First-principles data

cubic TiAl3 was studied in PET-OMat-S (machine-learned potential), where its aggregate compressional wave velocity VP equals 7.420 km/s, its speed of sound (shear waves, polycrystal) equals 4.357 km/s and its Debye temperature (elastic) equals 573.7 K. Experiment gives TiAl3 (I4/mmm) a Debye temperature of 681 K (single crystal, 295 K, from elastic constants, ultrasonic velocities).